Calculated properties

DFT (LDA) run on Ca2IrAlO6 [No. 12], lattice parameters set to Ca2IrGaO6 values finished: net magnetic moment = 0.00 μB/atom
DFT (LDA) run on MnFeGe [No. 59], under biaxial strain of +1.6% in the (001) plane finished: net magnetic moment = 1.49 μB/atom
AM05 run on Cu4MnTe3Se [No. 8] finished: net magnetic moment = 0.34 μB/atom
AM05 run on Ni3Sn-type Mn3Sn finished: net magnetic moment = 2.45 μB/atom
DD-RSH-CAM run on SrReF6 [R-3m] finished: net magnetic moment = 0.38 μB/atom
hybrid DFT (HSE06) run on PtCo7 [P-6m2] finished: net magnetic moment = 1.77 μB/atom
hybrid DFT (HSE06) run on Mn5CuGe2 [No. 38], under uniaxial strain of -3% in the [010] direction finished: net magnetic moment = 2.46 μB/atom
DFT-PBEsol run on CuCoBr2I2 [No. 1] finished: net magnetic moment = 0.00 μB/atom
optB88-vdW run on Ag4Co [No. 72], under uniaxial strain of +0.75% in the [100] direction finished: net magnetic moment = 0.31 μB/atom
DFT (r2SCAN) run on FePdF6 [No. 148] finished: net magnetic moment = 0.50 μB/atom
DFT-PBEsol run on Ti3Ag3Au [No. 63], Cmcm site ordering, fraction of unlike pairs = 56% finished: net magnetic moment = 0.05 μB/atom
DFT-PBEsol run on Mo2IrO6 [No. 164], at a pressure of 5 GPa (remark: not the ground state) finished: net magnetic moment = 0.41 μB/atom
MS2 run on FrCrSe2 [No. 166] finished: net magnetic moment = 0.75 μB/atom
SCAN+rVV10 run on TaFe6Ga [No. 123] finished: net magnetic moment = 1.53 μB/atom
r2SCAN+SOC run on Ba2MnNbO6 [Fm-3m] (remark: not the ground state) finished: net magnetic moment = 0.40 μB/atom
DFT-PBEsol run on BiTl2FeO6 [No. 1], uud state finished: net magnetic moment = 0.17 μB/atom
DFT-PBEsol run on NiCu [Pm-3m], on the lattice of IrCu finished: net magnetic moment = 0.10 μB/atom
PBEsol+SOC run on TiCo [No. 221], uniaxially strained by -3.6% along [111], zero transverse strain (remark: doubtful) finished: net magnetic moment = 0.30 μB/atom
hybrid DFT (HSE06) run on UPt2In [No. 225] (remark: not the ground state) finished: net magnetic moment = 0.58 μB/atom
TM run on Cr3Se4 [No. 2], under biaxial strain of +3% in the (001) plane finished: net magnetic moment = 0.00 μB/atom
PBEsol+SOC run on Co2NiSn [P4/mmm] finished: net magnetic moment = 0.59 μB/atom
hybrid DFT (HSE06) run on Mn6SiGeC2 [I-42m], +3% biaxial strain in the (001) plane, other dimensions held (remark: doubtful: it relaxed to a cell whose proportions differ from the given one's by over 8%) finished: net magnetic moment = 2.43 μB/atom
DFT-PBEsol run on MnPd2Sb [No. 225], lattice parameters set to MnNi2Sb values finished: net magnetic moment = 0.94 μB/atom; vs experiment: unstrained MnPd2Sb (L2_1 Heusler, Fm-3m): saturation moment per atom 1.1 μB
DFT-PBEsol run on CrIn [Fd-3m] finished: net magnetic moment = 0.00 μB/atom
DFT (r2SCAN) run on GdNiPb2 [No. 129], lattice parameters set to GdNiSb2 values finished: net magnetic moment = 1.81 μB/atom
BEEF-vdW run on NiCo2 [No. 227], lattice parameters set to RhCo2 values finished: net magnetic moment = 1.39 μB/atom
OFR2 run on FePd6Ir [No. 123] finished: net magnetic moment = 0.43 μB/atom
hybrid DFT (HSE06) run on ZnNi5 [Cmmm] finished: net magnetic moment = 0.58 μB/atom
OFR2 run on bcc Fe [Im-3m], +3% biaxial strain in the (110) plane finished: net magnetic moment = 2.24 μB/atom; vs experiment: unstrained Fe (bcc, Im-3m): saturation moment per atom 2.2 μB
mTASK run on Cs3MnO4 [No. 121] finished: net magnetic moment = 0.25 μB/atom
DFT (r2SCAN) run on CaMnO3 [No. 63] finished: net magnetic moment = 0.60 μB/atom
DFT-PBEsol run on Ti5Co4Cu [No. 123] finished: net magnetic moment = 0.22 μB/atom